crystal, symmetry, case, lab value, theory, remark, result
hexagonal FeNi5, P-62m, -, -, SevenNet-0 (machine-learned potential), without LO-TO splitting, highest phonon wavenumber at q = 0 (without LO–TO splitting) 311 cm^-1
tetragonal V2Ir3Hg, P4/mmm, -, -, DFT-PBEsol, -, V/N 14.7 Å³/atom
monoclinic Pt16BiSb, C2/m, -, -, WC, -, density of states within about 0.4 eV of the Fermi energy 0.992 states/eV per atom
tetragonal BaCdAsF, P4/nmm, +1.5% axial strain in the [001] direction, -, DFT-PBEsol, doubtful, mean high-frequency relative permittivity 8.601; mean long-wavelength refractive index 2.933
orthorhombic CuSi, Immm, -, -, DFT (LDA), -, density of states within about 0.2 eV of the Fermi energy 0.254 states/eV per atom; Fermi-surface average of vF 8.646 10⁵ m/s
tetragonal AgCuAl2S4, I-42m, +1% equibiaxial strain in (001), -, DFT-HSE06, -, CBM effective mass 0.25 mₑ
VMnFeZn, F-43m, -, -, DFT (LDA), doubtful: the cell isn't fully relaxed, density of states within about 0.2 eV of the Fermi energy 0.573 states/eV per atom; Fermi-surface average of vF 2.525 10⁵ m/s; maximum site-projected spin moment 0.001 Bohr magnetons
trigonal BaMg2P2O8, P-3, "(0001) biaxial strain, ε∥ = -3%, ε⊥ = 0", -, DFT-HSE06, doubtful, hole conductivity effective mass (directional harmonic mean) 5.004 mₑ
KAu2PO4, I-42m, -, -, MVS, doubtful: so small a gap may close between the k-points, median of the energy distribution of optical transitions 8.344 eV
PbIn2SnO6, R-3, at 1.5 GPa, -, DFT-HSE06, -, computed direct band gap 3.125 eV
tetragonal Ru2PtAl3, P4/mmm, at 10 GPa, -, DFT-r2SCAN, -, volumetric change -4.096 %
BiNS2F6, Cmmm, +2.25% shear strain between [100] and [010], -, GW (G0W0@HSE06), -, computed direct band gap 5.641 eV
trigonal Nb2MoReSe8, P3m1, lattice parameters set to Nb2MoReS8 values, -, DFT (LDA), -, magnetic moment per atom 0.01 Bohr magnetons per atom
Hf4Zr2FeAs2, Amm2, -, -, DFT-r2SCAN, -, a-axis length 3.499 angstrom; cell parameter along the b axis 12.95 angstrom; unit-cell edge length c 7.493 angstrom; density ρ 10.78 g/cm^3; mean nearest-neighbour distance 2.719 angstrom
rhombohedral KMg4As3, R-3m, -, -, TASK, -, CBM effective mass 0.37 mₑ
ScSbSe3, P21/m, -, -, rVV10, -, CBM effective mass 0.66 mₑ
monoclinic Fe2Se3O12, P21/c, -, -, LDA+U, not the ground state, magnetic moment per atom 0.59 Bohr magnetons per atom
MgAu2Ga, Fm-3m, -, -, DFT-PBEsol, without LO-TO splitting, highest phonon wavenumber at q = 0 (without LO–TO splitting) 236 cm^-1
tetragonal SrCaMg2Cu4, P4/mmm, +2% axial strain in the [100] direction, -, PET-OMAD-S (machine-learned potential), -, "E_strained − E_unstrained 0.679 meV/atom; uniaxial stress (+ tensile, − compressive) 0.569 GPa"
rhombohedral Ru3Co2Ga5, R-3m, lattice parameters set to Ru3Co2Al5 values, -, DFT-PBEsol, -, density of states within about 0.2 eV of the Fermi energy 0.621 states/eV per atom
Ge8H26Al2N4, P-1, -, -, rVV10, -, compression modulus 9 GPa
monoclinic BaSr2Mg3O6, C2, shear strain of +4.5% between the [100] and [010] directions, -, HSE06+BSE, -, refractive index at 589 nm including excitonic effects 1.941
monoclinic Al2SnGeSb2Te8, Pm, -, -, DFT-HSE06, -, computed direct band gap 0.668 eV
V3Fe4, I4/mmm, +1% biaxial strain in the (001) plane, -, DFT-PBEsol, doubtful, density of states within about 0.2 eV of the Fermi energy 0.594 states/eV per atom; DOS spin polarization near EF 1.84 %; maximum site-projected spin moment 2.056 Bohr magnetons; E_strained − E_unstrained 2.527 meV/atom; ⟨σ∥⟩ (tension positive) 3.501 GPa
Nb5Se4, I4/m, -1.5% uniaxial strain along [100], -, DFT-r2SCAN, -, "density of states within about 0.2 eV of the Fermi energy 0.510 states/eV per atom; E_strained − E_unstrained 1.082 meV/atom; uniaxial stress (+ tensile, − compressive) -1.262 GPa"
monoclinic YMn3In9, C2/m, -, -, SevenNet-0 (machine-learned potential), without LO-TO splitting, highest phonon wavenumber at q = 0 (without LO–TO splitting) 195 cm^-1
tetragonal Ru2TiNiAl4, P4mm, -, -, DFT-r2SCAN, -, E_form -0.65 eV atom⁻¹
Mg2ZnBN3, P63/mmc, -1.5% biaxial strain in the (0001) plane, -, DD-PBE0, -, computed band gap 2.49 eV
tetragonal Fe2ZnAl, I4/mmm, ferromagnetically ordered, -, DFT-PBEsol, -, density of states within about 0.4 eV of the Fermi energy 0.682 states/eV per atom; DOS spin polarization near EF -53.99 %; c11 168.8 GPa; c12 174.9 GPa; c13 117.7 GPa; c33 212.9 GPa
trigonal Ti3SeTe5, P3m1, -, -, r2SCAN+D3(BJ), -, density of states within about 0.2 eV of the Fermi energy 0.404 states/eV per atom
tetragonal La5CoSn, P4/mmm, -3.6% equibiaxial strain in (001), -, DFT (LDA), -, ⟨σ∥⟩ (tension positive) -3.078 GPa
rutile-type ruthenium(IV) oxide, -, +1% equibiaxial strain in (110), unstrained RuO2 (P42/mnm): volume = 10.45 Å³/atom (diffraction), AM05, -, V/N 10.4 Å³/atom